- SnV2O6 [P-31m]: HSE06 calculated minimum direct band gap 1.93 eV
- GaZn2CuS4 [I-42m, #121]: GW (G0W0@r2SCAN) calculated minimum direct band gap 2.80 eV, calculated electronic band gap Eg with SOC included 2.79 eV, calculated direct band gap with SOC 2.79 eV
- Ce2LiNaS4 [Imma, #74]: HSE06 calculated minimum direct band gap 2.50 eV
- La6RhBr10 [P-1]: HSE06 calculated minimum direct band gap 0.62 eV
- IrLa3Br3 [I4132, #214]: r2SCAN+rVV10 calculated minimum direct band gap 0.34 eV
- Sc6AtO12 [R-3]: HSE06 calculated minimum direct band gap 1.32 eV, calculated electronic band gap Eg with SOC included 1.31 eV
- CuGeON [Pmc21]: GW (G0W0@r2SCAN) calculated minimum direct band gap 2.92 eV, calculated electronic band gap Eg with SOC included 2.54 eV, calculated direct band gap with SOC 2.92 eV
- BiSr5As2 [I4/mcm, #140]: r2SCAN+rVV10 calculated minimum direct band gap 0.65 eV, calculated electronic band gap Eg with SOC included 0.50 eV
- Mg2MnTcN4 [P2]: HSE06 calculated minimum direct band gap 1.47 eV
- HgCu2GeSe3S [Cm, #8]: GW (G0W0@HSE06) calculated minimum direct band gap 0.80 eV
- alpha-vanadia, at the r2SCAN+rVV10 geometry: G0W0@PBE calculated minimum direct band gap 3.49 eV [experimental value: smallest direct gap 2.3 eV (powder, diffuse reflectance)]
- Rb8Br3Cl4 [C2/m]: r2SCAN+rVV10 calculated minimum direct band gap 0.76 eV
- LaCuOTe [P4/nmm], on the r2SCAN structure: G0W0@r2SCAN calculated minimum direct band gap 2.42 eV [experimental value: band gap 2.4 eV (powder, optical measurement)]
- Sr4SbSe2 [Cmcm]: HSE06 calculated minimum direct band gap 0.67 eV, calculated electronic band gap Eg with SOC included 0.63 eV
- IrPtBa2O6 [C2/m, #12]: HSE06 calculated minimum direct band gap 1.11 eV
- Ag2GeTe2Se [Cmc21, #36]: GW (G0W0@HSE06) calculated minimum direct band gap 0.98 eV
- Rb2MgCrF6 [I4/mmm]: HSE06 calculated minimum direct band gap 4.47 eV
- half-Heusler yttrium platinum antimonide: GW (G0W0@r2SCAN) calculated minimum direct band gap 0.55 eV, calculated electronic band gap Eg with SOC included 0.35 eV, calculated direct band gap with SOC 0.35 eV [experimental value: band gap 0.16 eV (high-temperature resistivity)]
- Cu2ZnSiTeSe3 [Cm]: GW (G0W0@r2SCAN) calculated minimum direct band gap 1.41 eV, calculated electronic band gap Eg with SOC included 1.37 eV, calculated direct band gap with SOC 1.37 eV
- CsEu2F7 [C2/m]: HSE06 calculated minimum direct band gap 5.11 eV
- calcium metavanadate [C2/m, #12], single point on the r2SCAN geometry: G0W0@r2SCAN calculated minimum direct band gap 4.97 eV
- Cu2MgSiTe4 [I-42m]: GW (G0W0@r2SCAN) calculated minimum direct band gap 1.77 eV, calculated electronic band gap Eg with SOC included 1.56 eV, calculated direct band gap with SOC 1.61 eV
- ReAgCl6 [C2/m, #12]: r2SCAN+rVV10 calculated minimum direct band gap 0.19 eV, calculated electronic band gap Eg with SOC included 0.14 eV
- NaCeF4 [I41/amd]: HSE06 calculated minimum direct band gap 4.61 eV
- Au2SiS3 [Pnnm, #58]: HSE06 calculated minimum direct band gap 2.08 eV
- platinum diarsenide [Pa-3, #205], single point on the r2SCAN geometry: G0W0@PBE calculated minimum direct band gap 1.08 eV
- HgCu2SiSeS3 [Cm, #8]: GW (G0W0@r2SCAN) calculated minimum direct band gap 1.34 eV, calculated electronic band gap Eg with SOC included 1.34 eV, calculated direct band gap with SOC 1.34 eV
- PbAu3O6 [C2/m]: HSE06 calculated minimum direct band gap 1.02 eV
- chalcopyrite copper gallium disulfide, single point on the r2SCAN geometry: G0W0@HSE06 calculated minimum direct band gap 2.51 eV [experimental value: band gap 2.43 eV]
- stannite CZGSe [I-42m, #121], single point on the r2SCAN geometry: G0W0@HSE06 calculated minimum direct band gap 1.11 eV [experimental value: Cu2ZnGeSe4 (I-4): band gap 1.38 eV (powder, diffuse reflectance)]
- Th2Se5 [Pbcn, #60], single point on the r2SCAN geometry: G0W0@HSE06 calculated minimum direct band gap 1.61 eV
- GaFeDy3S7 [P63, #173]: HSE06 (remark: 4f levels left out) calculated minimum direct band gap 2.79 eV